Simulation summary

TaNb2P3 (Immm, orthorhombic), P = 3 GPa by r2SCAN → calculated band gap 0.00 eV
AgCd2GaO4 (C2) by LDA → calculated band gap 0.00 eV
Sc2PbZrO6 (R3, rhombohedral) by WC → calculated band gap 3.17 eV
ReSSe (Cm, monoclinic) by optB88-vdW → calculated band gap 0.00 eV; vs measured: ReSSe (alloy, P-1): optical gap = 1.39 eV (exciton peak in optical absorption)
PuBi (Fm-3m) by HSE06 → calculated band gap 0.00 eV
NbPt3S4Se4 (P3m1, trigonal), P = 1 GPa by HSE06+D3(BJ) → calculated band gap 0.00 eV
InGa6P4Sb3 (Cm, monoclinic), under uniaxial strain of +0.5% in the [010] direction by r2SCANh → calculated band gap 0.85 eV
HfAlGe (Cmcm, orthorhombic), (001) biaxial strain, ε = -0.75% by PBEsol → calculated band gap 0.00 eV
calcium sulphate (CaSO4) (I4_1/a, tetragonal), with the lattice vectors of CaSeO4 by PBEsol+D3(BJ) → calculated band gap 5.54 eV
MnNi2Al (Cmmm), on the lattice of MnPt2Al by PBEsol → calculated band gap 0.00 eV
MgHg7S4Se4 (P3m1, trigonal), (11-20) biaxial strain, ε = -1.2% by r2SCAN → calculated band gap 0.00 eV
CdPb2ZnO4 (Imm2), at 7.5 GPa by r2SCAN → calculated band gap 1.10 eV
HfWZr2Si4 (Pmm2) by HISS → calculated band gap 0.00 eV
Y2Co5As2 (P4/mmm, tetragonal) by HSE06 → calculated band gap 0.00 eV
HfSn4S4Se6 (P3m1, trigonal) by HSE12 → calculated band gap 1.48 eV
C8H6S2 (P2_1/c, monoclinic), shear strain of +2.4% between the [001] and [010] directions by rVV10 → calculated band gap 2.37 eV
Ga3SbSTe5 (R3m, rhombohedral) by HSE06+D3(BJ) → calculated band gap 0.00 eV
Co3RuNi4Si4 (Cm, monoclinic) by HSE06 → calculated band gap 0.00 eV
C10H6S2 (P-1, triclinic) by r2SCAN+rVV10+SOC → calculated band gap 2.65 eV
cubic perovskite CsCdF3 (Pm-3m) by GW (G0W0 from r2SCAN) → calculated band gap 6.37 eV
C8H14O4 (P1) by PBEsol+D3 → calculated band gap 4.96 eV
Zr2N2O (I4/mmm, tetragonal) by GW (G0W0 from HSE06) → calculated band gap 2.97 eV
C10H8N2 (P2_1/c, monoclinic), P = 1.5 GPa by r2SCANh → calculated band gap 3.93 eV
strontia (SrO) (P6_3/mmc, hexagonal), (11-20) biaxial strain, ε = -1% by TASK → calculated band gap 4.65 eV; vs measured: unstrained SrO (rocksalt, Fm-3m): band gap = 6.1 eV (powder, O K-edge XES and XAS)
PbMg2Cl6 (P-31m, trigonal), shear strain of +3.38% between the [1-100] and [11-20] directions by BEEF-vdW → calculated band gap 4.34 eV
Ga2AlNAs2 (P-3m1) by OFR2 → calculated band gap 0.00 eV
CsTlCd2Sb2 (P-3m1, trigonal) by N12-SX → calculated band gap 0.00 eV
CaGa2Se2Te2 (Cccm), +3.6% biaxial strain in the (001) plane by r2SCAN+rVV10 → calculated band gap 1.24 eV
HfFeCd4 (F-43m), on the lattice of HfFeZn4 by HISS (remark: doubtful: the gap is so narrow that the bands may be crossed or inverted) → calculated band gap 0.11 eV
CoRh2S4 (Fd-3m, cubic) by LDA → calculated band gap 0.00 eV
boron phosphide (BP) (P4_2/mnm, tetragonal) by HSE06 → calculated band gap 1.05 eV; vs measured: BP (phase not stated): band gap = 2.1 eV (indirect, approximate)
Sr4BaS5 (I4/m, tetragonal) by HSE06 → calculated band gap 3.37 eV